Computed values

[r2SCAN meta-GGA] Nb2TaAu2 (I4/mmm), on the lattice of Nb2VAu2: mean NN distance = 2.792 Å, average Ta-site bond length (14 nearest neighbors) = 2.982 Å
[r2SCAN meta-GGA] ClTeY, two-dimensional (2D) nanosheet, in the BiTeCl lattice (remark: doubtful): electron affinity = 4.15 eV
[rev-vdW-DF2] phosphorus trioxide (P2O3) (P21/m): average volume per atom = 15.0 Å^3/atom [expt.: volume 16.60 Å³/atom (diffraction)]
[HSE06 hybrid DFT] hexagonal gadolinium oxide, biaxially strained by -1.6% in the (11-20) plane: max. atomic spin moment m_s = 6.843 Bohr magnetons